CaCdMn2Bi4 [Pmm2] | MACE-MPA-0 (machine-learned potential) | ΔHf: 0.0 eV/atom
vacancy-ordered double perovskite Rb₂SnCl₆ | LDA (remark: doubtful: it includes the strain energy of another functional's geometry) | ΔHf: -1.7 eV/atom [lab value: formation enthalpy = -1529 kJ/mol (powder, 298 K, solution calorimetry)]
KLi₆BiO₆ [R3̄m], +1.5% axial strain along [11̄00] at fixed cross-section | PBE | electron effective mass: 0.50 m_0
alpha-CaH₂ | PET-OMat-S (machine-learned potential) | atomic volume: 12 Å3/atom [lab value: volume = 11.98 Å³/atom (diffraction)]
CaCoSi₂O₆ [C2/c], -1% strain applied along the [010] axis | PBEsol+U | maximum site-projected spin moment: 2.654 Bohr magnetons [lab value: CaCoSi2O6 (C2/c): ordered moment = 3.3 μB (for Co, give or take 0.15, by neutron diffraction, on a powder)]
KGdCr₂O₆ [P4/mmm], (001)-plane biaxial strain: -4.5% | SCAN | DOS within ~0.2 eV of EF: 0.636 states/eV per atom | spin polarisation near the Fermi level: 100 % | maximum site-projected spin moment: 6.841 Bohr magnetons
K₃Cu₃As₂ [R3̄m], (0001)-plane biaxial strain: +1.5% | r2SCAN (remark: doubtful) | hole conductivity effective mass (directional harmonic mean): 1.089 m_0
LiLaI₄ [Pmc2₁] | LDA | calculated bandgap energy: 2.1 eV
beta-GaS [P63/mmc], +3% biaxial strain in the (0001) plane | r²SCAN+D3(BJ) (remark: without LO-TO splitting) | highest optical phonon frequency at Γ: 347 cm-1 [lab value: unstrained GaS (layered hexagonal, P63/mmc): highest zone-centre phonon = 359 cm⁻¹ (Raman spectroscopy)]
Ga₂Al₂SiO₈ [Cm], (001)-plane biaxial strain: +0.75% | r2SCAN | a-axis lattice constant: 12.15 angstrom | b-axis length: 2.923 angstrom | c: 9.176 angstrom | D_calc: 4.413 g/cm3 | mean distance to the closest neighbouring atom: 1.796 angstrom | minimum distance from Ga to its nearest neighbors: 1.814 angstrom
Li₂MnF₆ [P3̄1m] | PBE | total magnetic moment per atom: 0.3 Bohr magnetons per atom
Ca₂CoCrO₅ [Cc] | PBE+U | atomic volume: 12 Å3/atom